RhSn2 (Fm-3m) (under biaxial strain of -1% in the (001) plane) was studied in r2SCAN, where its volume per atom equals 21.1 A^3/atom. In the lab, unstrained RhSn2 (I4/mcm) shows a volume of 19.37 Å³/atom (diffraction). BaAuCu (P-6m2) was studied in PBEsol, where its volume per atom equals 25.3 A^3/atom.